DFT results

Experimentally, V2AlC (P63/mmc) has a formation enthalpy of -188.3 kJ/mol, or -0.4879 eV/atom (298 K, from measured equilibrium temperature).
Q: What does vdW-DF-cx give for vanadium aluminium carbide MAX phase (remark: doubtful: it includes the strain energy of another functional's geometry)?
A: The formation enthalpy is -0.59 eV/atom.

Q: What does AM05 give for SrCaMg2Ag4 [Pmm2, no. 25] (biaxial ε∥ = +1.2%, (010) plane)?
A: The DOS within ~0.2 eV of EF is 0.462 states/eV per atom.

Measurements on Ni (fcc, Fm-3m) find an ordered moment of 0.6 μB (for Ni, 0 K, neutron diffraction).
Q: What does GGA-PBEsol give for nickel [Pm-3n, no. 223]?
A: The DOS within ~0.2 eV of EF is 1.999 states/eV per atom, the spin polarization ratio near the Fermi energy is -79.61 % and the highest spin moment of any atom is 0.620 Bohr magnetons.

Task: estimate the HSE result for CsInBiH [P3m1] (+2% biaxial strain in the (0001) plane, other dimensions held).
Answer: average nearest-neighbor distance 2.415 Å, minimum distance from H to its nearest neighbors 1.833 Å and longest H bond length in the first coordination shell 1.833 Å

Experimentally, Co0.25Pt0.75 (Pm-3m) has a saturation moment per atom of 0.61 μB.
Q: What does MS0 give for L12 CoPt3 (parallel spin configuration)?
A: The total magnetic moment per atom is 0.77 Bohr magnetons per atom.

Task: estimate the GGA-PBEsol result for CaBi2GeO6 [R3, no. 146] (in the unit cell of CaBi2NbO6).
Answer: strong-absorption edge at α = 10 × 10⁴ cm⁻¹ 2.900 eV, power reflection coefficient at 589 nm 22.34 %, n at 589 nm 2.793, optical extinction coefficient at a wavelength of 589 nm 0.000, n at 193 nm 1.554 and optical extinction coefficient at a wavelength of 193 nm 1.613

Q: What does MVS give for Cu3SbS4 [P-43m, no. 215]?
A: The DOS within ~0.2 eV of EF is 0.310 states/eV per atom.

Q: What does r2SCAN+rVV10 give for GeSi9C2 [P3m1, no. 156]?
A: The calculated VBM–CBM gap is 0.00 eV.

Q: What does vdW-DF-cx give for LaFI2 [R3m, no. 160]?
A: The direction-averaged hole mass mh (harmonic mean) is 0.716 m_0, the Hill shear modulus is 14.30 GPa, the Young's modulus E in the Hill approximation is 36.17 GPa, the elastic constant C11 is 74.46 GPa and the elastic constant C12 is 30.14 GPa.

Task: estimate the HSEsol result for Cs2MoI3Br3 [P-3m1, no. 164] (+2% (0001) biaxial strain, out-of-plane dimension fixed).
Answer: highest spin moment of any atom 1.791 Bohr magnetons

Q: What does GGA-PBEsol give for OsTlBr6 [R-3m, no. 166]?
A: The average volume per atom is 29.7 Å³/atom.

Q: What does GGA-PBEsol give for RbScGaF7 [Amm2, no. 38] (uniaxial [001] strain of +1.2%)?
A: The average volume per atom is 13.5 Å³/atom.

Q: What does SevenNet-l3i5 (machine-learned potential) give for Na3ClBr2 [P-3m1, no. 164]?
A: The B0 is 20 GPa.

Q: What does PET-MAD-S 1.6+D3(BJ) (machine-learned potential) give for YInCl6 [C2/c, no. 15]?
A: The formation enthalpy is -2.07 eV/atom.

Task: estimate the HISS result for MnPtFe4 [Cmmm].
Answer: total magnetic moment per atom 2.79 Bohr magnetons per atom

Q: What does LDA give for Ni2AgCu2In [P3m1, no. 156]?
A: The calculated VBM–CBM gap is 0.00 eV.

Q: What does rVV10 give for C20H17N3O3 [P1, no. 1] (P = 1 GPa)?
A: The calculated VBM–CBM gap is 2.82 eV.

Task: estimate the HSE result for Mg2Cd5STe6 [Cm, no. 8] (uniaxial ε_[010] = +2%, ε⊥ = 0).
Answer: calculated Eg (direct) 1.769 eV

Q: What does r²SCAN give for Ge3Si [C2/m, no. 12]?
A: The minimum distance from Si to its nearest neighbors is 2.360 Å and the longest Si bond length in the first coordination shell is 2.420 Å.

Q: What does BLYP give for SrAg2SnS4 [I222, no. 23] (uniaxial [010] strain of -0.8%)?
A: The calculated Eg (direct) is 1.022 eV.

Task: estimate the PET-OMat-S (machine-learned potential) result for YRu [P63/mmc, no. 194].
Answer: lowest zone-center optical phonon frequency (negative if imaginary) 94.32 1/cm

Q: What does rMS-RPBEl give for BaLiSi [P63/mmc, no. 194] (in the unit cell of BaZnSi)?
A: The DOS within ~0.2 eV of EF is 0.861 states/eV per atom.

Task: estimate the WC result for NiZnAs [F-43m].
Answer: average volume per atom 14.7 Å³/atom

Task: estimate the WC result for PtRu [R-3m].
Answer: calculated VBM–CBM gap 0.00 eV